According to r2SCAN, Ag4Pb (R-3m) has an atomic volume of 20.1 Å3/atom. At the HSEsol level, orthorhombic Al2 N1 P1 (No. 51) (remark: doubtful: the cells may differ in a second way, such as a distortion that only some of them made, so their differences needn't come from the stated change) shows a computed band gap of 1.03 eV. At the r2SCAN level, trigonal Ti-W compound Ti₄W₅ (No. 164) shows an a-axis lattice constant of 4.541 angstrom, a length of lattice vector c of 8.068 angstrom, a mass per unit volume of 12.80 g/cm^3, a mean distance to the closest neighbouring atom of 2.609 angstrom, a shortest Ti–neighbor distance in the first coordination shell of 2.598 angstrom and a maximum first-shell Ti–neighbour separation r_max of 3.175 angstrom. According to LDA, Sc4Ru3Pd (Cmmm) has a mean density of states in a window of roughly ±0.4 eV centred on EF of 0.622 states/eV per atom. At the MACE-MPA-0 (machine-learned potential) level, orthorhombic SrMgO₂ (strontium magnesium oxide) (No. 63) shows an atomic volume of 14.4 Å3/atom. At the r2SCAN level, Nb4TiC3 (P63/mmc) shows a mass per unit volume of 7.112 g/cm^3, a mean distance to the closest neighbouring atom of 2.302 angstrom, an a-axis lattice constant of 3.131 angstrom, a length of lattice vector c of 25.05 angstrom and an average distance from the Ti site to its 12 nearest neighbors of 3.076 angstrom. According to MACE-MPA-0 (machine-learned potential), tetragonal N1 Nd2 O3 Sc1 (No. 107) (remark: without LO-TO splitting) has a maximum zone-center phonon frequency (no LO-TO splitting) of 675 cm-1. According to WC, orthorhombic C3 Si3 Sn2 (No. 38) (remark: doubtful: it includes the strain energy of another functional's geometry) has a formation energy per atom of 0.72 eV/atom. According to HSE06, BaRuO4 (I41/amd) has a computed band gap of 2.42 eV. At the rev-vdW-DF2 level, tetragonal Zr-Fe-Ir compound Zr₄FeIr₃ (No. 139) shows a mean density of states in a window of roughly ±0.2 eV centred on EF of 0.752 states/eV per atom, a spin polarization near the Fermi level of 18.08 % and a largest local magnetic moment (spin contribution) of 1.596 μB. At the PBEsol level, tetragonal Ta-Ti compound TaTi (No. 129) (+1.5% isotropic strain within the (100) plane) shows a mean density of states in a window of roughly ±0.2 eV centred on EF of 1.821 states/eV per atom, a mean Fermi speed of 3.300 10⁵ m/s, a strain energy Es of 4.224 meV atom⁻¹ and a mean in-plane stress (negative in compression) of 2.537 GPa. At the mBEEF level, tetragonal UBiTe (uranium bismuth telluride) (No. 129) (+3% isotropic strain within the (001) plane) shows a magnetic moment per atom of 0.94 μ_B/atom. Measurements on unstrained UBiTe (P4/nmm) find a saturation moment per atom of 0.7333 μB (single crystal, along c, 2 K, VSM magnetisation against field). According to PET-OMat-S (machine-learned potential), tetragonal Cr-Hf-Pt compound CrHfPt₆ (No. 123) (remark: without LO-TO splitting) has a maximum zone-center phonon frequency (no LO-TO splitting) of 203 cm-1. According to r2SCAN+D3(BJ), monoclinic C₆H₅ClN₂O₂ (No. 7) (at a pressure of 2 GPa) (remark: doubtful: the cell isn't fully relaxed) has an atomic volume of 9.4 Å3/atom. As measured, C6H5ClN2O2 (Pc) at ambient pressure has a volume of 11.31 Å³/atom (293 K, diffraction). According to PBEsol, monoclinic Ag2 Se2 Si1 Te2 Zn1 (No. 5) (remark: doubtful: the gap is so narrow that the bands may be inverted) has a directional harmonic mean hole mass ⟨1/mh*⟩⁻¹ of 0.354 m0. At the SOGGA11 level, monoclinic Y₄In₂O (yttrium indium oxide) (No. 11) (-1% isotropic strain within the (001) plane) shows a mean density of states in a window of roughly ±0.4 eV centred on EF of 0.596 states/eV per atom.